{"formula": "zinc-blende GaAs", "sg": "F-43m", "experiment": "band gap 1.42 eV (zincblende, 297 K, earlier measurement quoted from literature)", "xc": "LAK", "calculated E_g [eV]": 1.4}